DFT results

r2SCAN meta-GGA predicts that triclinic Hf2ON2 [P1, No. 1] has a distance to the next valence band of 0.09 eV.

r2SCAN meta-GGA predicts that rhombohedral Eu3Pt7B2 [R-3m, No. 166] has a sizes of spin moments (with spin-orbit coupling, Eu) of 6.74 μB and a net spin moment (with spin-orbit coupling) of 20.64 μB per formula unit.

r2SCAN meta-GGA gives hexagonal CaMgPd [P-62m, No. 189] a states at the Fermi level per eV per atom of its element (Ca 3d) of 0.29 and a states at the Fermi level per eV per atom of its element (Pd 4d) of 0.081.

r2SCAN meta-GGA gives cubic Sr2HfTaO6 [Fm-3m, No. 225] a wavelength (dip in reflectance) of 560 nm and a reflectance (dip in reflectance) of 1 %.

r2SCAN meta-GGA predicts that hexagonal ErNi2Al3 [P6/mmm, No. 191] has an electrons per atom (filled shells, Er 5d) of 2.2, a band centre from the Fermi level (filled shells, Er 5d) of -2.68 eV, an electrons per atom (filled shells, Ni 3d) of 8.9, a band centre from the Fermi level (filled shells, Ni 3d) of -2.28 eV, an electrons per atom (filled shells, Al 3p) of 2.4 and a band centre from the Fermi level (filled shells, Al 3p) of -3.57 eV.

r2SCAN meta-GGA gives monoclinic Li2ZrGeSe4 [P2/m, No. 10] a calculated least direct gap of 0.37 eV.

In the lab, MnB2 (P6/mmm) shows a Curie-Weiss temperature of 148 K. r2SCAN meta-GGA predicts that ReB2-type MnB2 [P6_3/mmc, No. 194] (remark: With all its spins parallel, the crystal lies 11 meV per spin above this order in r2SCAN, which is far less than in the model. So its spins don't follow the model, and none of these values can be relied on) has a Curie Weiss temperature of -239 K.

r2SCAN meta-GGA gives La3Sc2Ga4 [C2/m] a shear modulus of 30.3 GPa, a Young's modulus of 76.9 GPa, a Poisson ratio of 0.27, a density of 5.56 g/cm³, a hydrostatic bulk modulus of 54.6 GPa and a universal anisotropy index of 1.0.

r2SCAN+rVV10 gives monoclinic NiZr2Se6 [C2/m, No. 12] a mean interband ε2 from 800 to 2500 nm of 9.3.

r2SCAN meta-GGA gives tetragonal V2CrRu [P4/mmm, No. 123] a quadrupole coupling size (Cr) of 5.23 MHz, a highest NQR line (Cr) of 2.62 MHz, a field gradient Vzz (Ru) of -1.38 ×10²¹ V/m², a field gradient's asymmetry (Ru) of 0.00, a quadrupole coupling size (Ru) of 15.3 MHz and a highest NQR line (Ru) of 4.60 MHz.

r2SCAN meta-GGA gives Ba3Ir2O9 [R-3c] a mean spins with what they induce (Ir) of 2.68 μB.

Experimentally, CuC10N2H8I2Cl2 (P-1) has a volume of 13.66 Å³/atom (120 K, diffraction). r2SCAN+rVV10 gives triclinic CuC10N2H8I2Cl2 [P-1, No. 2] a volume of 13.2 Å³/atom.

r2SCAN+rVV10 shifted to the HSE06 gap gives triclinic C10H8N2O7P2Sn3 [P-1, No. 2] a refractive index at 589 nm (at 23° from a) of 1.93, a refractive index at 589 nm (at 46° from b) of 2.00 and a refractive index at 589 nm (at 33° from c) of 2.05.

r2SCAN meta-GGA gives Na2SbO(OH)5 [P-1] an electron mass (at 11° from the normal to the ab plane) of 0.44 m_e, an electron mass (at 9° from [110]) of 0.48 m_e and an electron mass (at 13° from [1−10]) of 0.51 m_e.

r2SCAN meta-GGA predicts that hexagonal MgIrZn4 [P6/mmm, No. 191] has a reflectance (450 nm) of 52 %, a reflectance (550 nm) of 57 %, a reflectance (633 nm) of 65 % and a reflectance (650 nm) of 65 %.

r2SCAN+rVV10 predicts that triclinic Si2C2H3Cl5 [P-1, No. 2] has an elastic constant (C45) of -1.8 GPa, an elastic constant (C46) of -2.5 GPa and an elastic constant (C56) of -1.6 GPa.

r2SCAN meta-GGA gives hexagonal Fe6ZnGe [P-6m2, No. 187] an electrons per atom (filled shells, Fe 3d) of 6.8, a band centre from the Fermi level (filled shells, Fe 3d) of -2.57 eV, an electrons per atom (filled shells, Zn 3d) of 9.9, a band centre from the Fermi level (filled shells, Zn 3d) of -7.48 eV, an electrons per atom (filled shells, Ge 4s) of 1.5 and a band centre from the Fermi level (filled shells, Ge 4s) of -9.82 eV.

r2SCAN meta-GGA gives tetragonal La2CuAg [P4/mmm, No. 123] a nearest neighbours (La–Cu) of 3.15 Å and a nearest neighbours (La–Ag) of 3.31 Å.

r2SCAN+rVV10 gives triclinic Na(H2SO4)3(HSO4) [P1, No. 1] an elastic constant (C44) of 17.6 GPa, an elastic constant (C55) of 12.1 GPa, an elastic constant (C66) of 17.9 GPa, an elastic constant (C14) of -7.9 GPa, an elastic constant (C15) of -0.8 GPa and an elastic constant (C16) of -3.3 GPa.

r2SCAN meta-GGA predicts that tetragonal La3In [I4/mmm, No. 139] has a reflectance (450 nm) of 66 %, a reflectance (550 nm) of 65 %, a reflectance (633 nm) of 67 % and a reflectance (650 nm) of 67 %.

r2SCAN meta-GGA predicts that neptunium-237 Mössbauer spectra of monoclinic K3NpV2S6 [C2/m, No. 12] has an isomer shift against NpAl2 (Np) of -1 mm/s.

r2SCAN meta-GGA predicts that hexagonal LaPdAuSn [P-6m2, No. 187] has a shear modulus of 26.0 GPa, a Young's modulus of 70.7 GPa, a Poisson ratio of 0.36, a density of 10.1 g/cm³, a hydrostatic bulk modulus of 82.5 GPa and a universal anisotropy index of 0.21.

r2SCAN meta-GGA gives tetragonal ScZrAs [P4/nmm, No. 129] a states at the Fermi level of 0.87 per eV per atom.

r2SCAN+U gives orthorhombic CuCoPdO4 [Imma, No. 74] a volume of 10.2 Å³/atom.

r2SCAN meta-GGA predicts that monoclinic Ba3Sr2Si2N6 [C2/c, No. 15] has an elastic constant (C11) of 149 GPa, an elastic constant (C12) of 64.6 GPa, an elastic constant (C13) of 50.9 GPa, an elastic constant (C22) of 95.1 GPa, an elastic constant (C23) of 65.0 GPa and an elastic constant (C33) of 142 GPa.

r2SCAN meta-GGA gives orthorhombic Bi2TeO6 [Cmce, No. 64] an electrons per atom (filled shells, Te 5p) of 1.3, a band centre from the valence band top (filled shells, Te 5p) of -5.95 eV, an electrons per atom (filled shells, O 2p) of 5.0 and a band centre from the valence band top (filled shells, O 2p) of -2.55 eV.

r2SCAN meta-GGA predicts that monoclinic Co4As3P [Pm, No. 6] has an electrons per atom (filled shells, P 3p) of 3.6 and a band centre from the Fermi level (filled shells, P 3p) of -5.08 eV.

r2SCAN meta-GGA gives Z phase (CrNbN) an interband ε2 (3 eV) of 22 and an interband ε2 (5 eV) of 13.

r2SCAN meta-GGA gives trigonal TlErCr2O8 [P-3m1, No. 164] an electron density of states mass of 4.7 m_e, an effective density of conduction states at 300 K of 2.5e+20 per cm³, a distance to the next conduction band of 0.00 eV, a hole mass of 3.4 m_e, a hole density of states mass of 7.8 m_e and an effective density of valence states at 300 K of 5.4e+20 per cm³.

r2SCAN meta-GGA gives Na4Pd3RhO8 [C2/m] an electrons per atom (filled shells, Pd 4d) of 8.3, a band centre from the Fermi level (filled shells, Pd 4d) of -3.08 eV, an electrons per atom (filled shells, Rh 4d) of 7.0, a band centre from the Fermi level (filled shells, Rh 4d) of -3.33 eV, an electrons per atom (filled shells, O 2p) of 5.0 and a band centre from the Fermi level (filled shells, O 2p) of -3.81 eV.

r2SCAN + spin-orbit coupling gives rhombohedral K4CaBr6 [R-3c, No. 167] a valence spin splitting of 0.00 meV, a valence spin splitting coefficient α of 0.00 eV Å, a conduction spin splitting of 0.00 meV and a conduction spin splitting coefficient α of 0.00 eV Å.

r2SCAN meta-GGA gives orthorhombic Pd2O3 [Cmmm, No. 65] a permittivity at 633 nm (ε1) of 1.7 and a permittivity at 633 nm (ε2) of 17.